| formula | space group | system | functional | remark | result | lab value |
|---|---|---|---|---|---|---|
| CuPtAsS2 | Cmc2_1 | Ni_{Pt}, 1 in every 6 substituted | revPBE | - | electronic DOS in a window of about ±0.4 eV centered on the Fermi energy 0.285 states/eV per atom | - |
| TaNbWP3 | P3m1 | - | PBEsol | - | electronic DOS in a window of about ±0.4 eV centered on the Fermi energy 0.341 states/eV per atom | - |
| Ni6Fe | C2/m | - | PET-OMat-S (machine-learned potential) | - | min. optical phonon freq. at Γ (imag. as negative) 133.8 1/cm | - |
| TiO2-II | Pbcn | (100) surface, 9.1 Å film | r2SCAN | - | specific surface energy 1.46 J m-2 | TiO2 (rutile, P42/mnm): mean surface energy = 2.2 J/m² (calorimetry) |
| Ge7Si5 | C2 | Ga substituting for Si (next to 2 Ge and 2 Si), 6.67% Ga | PBEsol | - | calculated E_LUMO − E_HOMO 0.000 eV | - |
| Pd2CaAs2 | P4/mmm | - | r2SCAN | - | electronic DOS in a window of about ±0.4 eV centered on the Fermi energy 0.391 states/eV per atom | - |
| Hg3Sb2S2Cl8 | C2/m | - | rVV10 | - | electron effective mass m* 1.63 m_e | - |
| PtGe2 | Pnnm | - | PBEsol | - | electronic DOS in a window of about ±0.2 eV centered on the Fermi energy 0.352 states/eV per atom | - |
| NiFe2 | I4/mmm | N_{i}[0], 27 atoms per supercell | r2SCAN | - | electronic DOS in a window of about ±0.4 eV centered on the Fermi energy 0.638 states/eV per atom; spin polarization ratio near the Fermi energy -50.33 %; total spin magnetic moment of the cell 54.65 μ_B; largest on-site spin moment 2.922 μ_B | - |
| monoclinic KO3Cl | P2_1/m | - | PBEsol | - | average volume per atom 17.4 Å3/atom | volume = 17.05 Å³/atom (diffraction) |
| SnC | P3m1 | B_{C} (site 1 of 3), 1 in every 12 substituted | PBE | - | electronic DOS in a window of about ±0.4 eV centered on the Fermi energy 0.098 states/eV per atom | - |
| SnSi2N4 | P21/m | - | r2SCAN | - | calculated maximum gap around the Fermi energy 2.716 eV; calculated E_LUMO − E_HOMO 2.716 eV | - |
| wurtzite AlN | P63mc | (10-10) surface, 8.1 Å film | HSE06+D3(BJ) | - | IP 6.47 eV | AlN (P63mc): ionisation energy = 9.5 eV (air-exposed epitaxial film, unchanged after sputter and anneal, synchrotron ARUPS) |
| (110)-oriented Al2Ga2PN3 surface | Fmm2 | 4.8-Å-thick slab | PBE | - | calculated minimum direct band gap 1.130 eV | - |
| L11 CuNi | - | - | PBEsol | doubtful | magnetization M 0.07 Bohr magnetons per atom | - |
| Al5P4As | Cm | V_{Al}[0] (next to 1 As and 3 P), 30 atoms per supercell | HSE06 | doubtful: the moment doesn't fit the electron count, so bands are partly filled on this k-mesh | calculated maximum gap around the Fermi energy 1.054 eV; calculated E_LUMO − E_HOMO 0.000 eV; total spin magnetic moment of the cell 2 μ_B; largest on-site spin moment 0.306 μ_B | - |